BiTe [R-3m]
functional: GGA-PBE
D(E) averaged from about 0.2 eV below to about 0.2 eV above EF: 0.635 states/eV per atom

HfTiI8 [P2]
functional: PBE+D3(BJ)
ΔEf: -1.16 eV atom⁻¹

tetragonal Hf₂CaPbO₆ [P4/mmm], at 6 GPa
functional: HSE06@PBE
computed smallest direct gap: 4.654 eV

orthorhombic Co₂Ru₂TiTa [Imm2], -1.5% biaxial strain in the (010) plane
functional: r²SCAN
D(E) averaged from about 0.2 eV below to about 0.2 eV above EF: 1.153 states/eV per atom
ΔE vs. the undeformed cell: 8.104 meV per atom
mean biaxial stress (tension positive): -6.155 GPa

trigonal Mo₃TaS₅Se₃ [P3m1], +3% biaxial strain in the (0001) plane, other dimensions held
functional: DFT-LDA
magnetic moment: 0.00 Bohr magnetons per atom

trigonal Cd₂BaP₂ [P3̄m1], +0.5% biaxial strain in the (11-20) plane
functional: GGA-PBE
computed band gap Eg: 0.71 eV
expt.: unstrained Cd2BaP2 (P-3m1): band gap 1.46 eV (powder, photoluminescence)

rhombohedral In₇P₆As [R3m]
functional: PET-MAD-S 1.6 (machine-learned potential)
ΔEf: -0.37 eV atom⁻¹

tetragonal CaLiSb [P4/nmm], +2% biaxial strain in the (001) plane
functional: PET-OMat-S+D3(BJ) (machine-learned potential)
volume per atom: 24.2 Å³ per atom

alpha-CsPbI3 [Pm-3m]
functional: r²SCAN
harmonic average of the effective mass of holes over crystal directions: 0.155 m0

layered CoLiO₂ [R3̄m], +1% biaxial strain in the (0001) plane
functional: GGA-PBE
remark: doubtful
average high-frequency dielectric constant: 8.632
long-wavelength index of refraction (isotropic average): 2.938

rhombohedral SnSc₂SrO₆ [R32]
functional: DFT-LDA
computed smallest direct gap: 1.415 eV

hexagonal ordered Mg₀.₅Zn₀.₅Se [P6₃mc]
functional: MACE-MPA-0+D3(BJ) (machine-learned potential)
volume per atom: 24.5 Å³ per atom